Calculated properties

crystal; space group; system; method; remark; result; lab value
tetragonal Sc₂GeO₅; I4₁/amd, tetragonal; -; rigid-ion Morse (force field); -; volume 13.2 Å³ per atom; Sc2GeO5 (C2/c): volume 12.69 Å³/atom (diffraction)
trigonal TiCuAgF₈; P3m1, trigonal; -; r2SCAN meta-GGA; -; "density 4.356 g/cm³; mean distance to the nearest neighbour 1.925 Å; lattice constant a 6.366 Å; lattice constant c 4.033 Å; mean distance from Ag to its 5 nearest neighbours 2.113 Å; mean distance from Cu to its 5 nearest neighbours 2.008 Å"; -
monoclinic Sr₂Ga₃; C2/c, monoclinic; -; r2SCAN meta-GGA; -; "lattice constant a 4.778 Å; lattice constant b 26.94 Å; lattice constant c 4.332 Å"; -
rhombohedral Pb₄SSeTe₂; R-3m, rhombohedral; substitutional P impurity at the Se site (P_Se), site fraction 1/4; optB88-vdW; doubtful: it includes the strain energy of another functional's geometry; substitution energy 1.79 eV; -
monoclinic MgLa₂Co₂; C2/m, monoclinic; -; PET-OMat-S (machine-learned potential); -; volume 22.2 Å³ per atom; -
hexagonal Gd₃Ag₃Si₂Ge; P-62m, hexagonal; -; r2SCAN meta-GGA; -; calculated band gap 0.00 eV; -
orthorhombic SrCa₃AgPd₃; Pmm2, orthorhombic; -; r2SCAN meta-GGA; -; formation energy -0.54 eV per atom; -
Nb3CrAl2C2; P3m1; neutral Al-on-Nb antisite (site 3 of 3), 32-atom cell; MS1; -; density of states within about 0.4 eV of the Fermi level 0.416 states/eV per atom; -
scheelite CaWO₄; -; -; HISS; -; calculated smallest direct gap 6.614 eV; -
trigonal Ti₆N₂O; P-31m, trigonal; -; SevenNet-l3i5 (machine-learned potential); without LO-TO splitting; highest zone-center phonon 433 cm⁻¹; -
tetragonal NbPd₁₄Ag; P4/mmm, tetragonal; neutral Pd vacancy (V_Pd) (site 3 of 5), 32-atom supercell, referenced to the pure elements; r2SCAN meta-GGA; -; formation energy 1.50 eV; -
Na2ScSbSe2S2; P2/m; -; GGA-PBEsol; -; "mean distance from Se to its 6 nearest neighbours 2.829 Å; mean distance from S to its 6 nearest neighbours 2.835 Å"; -
(010)-oriented monoclinic Sr₄Cu₂Al₃ surface; C2/m, monoclinic; 8.0 Å thin film; r2SCAN meta-GGA; -; surface energy 0.77 J/m²; -
hexagonal TiMnGaC; P-6m2, hexagonal; substitutional Si impurity at the C site (Si_C), site fraction 1/8; DFT-LDA; -; "density of states within about 0.4 eV of the Fermi level 0.649 states/eV per atom; spin polarisation near the Fermi level 3.62 %; net spin moment of the cell 14.37 μB; largest spin moment on one atom 2.701 μB"; -
cubic KSrRhH₆; F-43m, cubic; neutral H vacancy (V_H), 36-atom supercell, referenced to the pure elements; r2SCAN meta-GGA; -; formation energy 1.42 eV; -
W2VReS8; Imm2; neutral Re-on-S antisite (site 4 of 4), 24-atom cell, from the pure elements; r2SCAN meta-GGA; doubtful: it includes the strain energy of another functional's geometry; formation energy 5.74 eV; -
(100)-oriented monoclinic In₆P₅As surface; C2, monoclinic; 18.8 Å thin film; r2SCAN meta-GGA; -; ionization energy 5.33 eV; -
(11-20)-oriented hexagonal BiSF surface; P6₃mc, hexagonal; 6.0 Å thin film; HISS; -; calculated band gap 3.60 eV; -
C11b MoGe₂; -; substitutional Cd impurity at the Ge site (Cd_Ge), with 5.56% cadmium; OFR2; -; density of states within about 0.4 eV of the Fermi level 0.332 states/eV per atom; -
tetragonal WCu₆Ni; P4/mmm, tetragonal; -; r2SCAN meta-GGA; -; calculated band gap 0.00 eV; -
monoclinic ScSb₅Se₆Te₃; Cm, monoclinic; sheet, 1 monolayer; PET-OMAD-S+D3(BJ) (machine-learned potential); -; cleavage energy 0.72 J/m²; -
InGaAlAs3; P3m1; (11-20) surface, 6.2 Å film; PBEsol+D3(BJ); doubtful: it includes the strain energy of another functional's geometry; surface energy 0.97 J/m²; -
Y4ZnC2Bi; P-6m2; (11-20) surface, 3.6 Å film; r2SCAN meta-GGA; -; density of states within about 0.2 eV of the Fermi level 0.446 states/eV per atom; -
monoclinic VNi₂Ge; P2₁/m, monoclinic; -; GGA-PBEsol; -; formation energy -0.29 eV per atom; -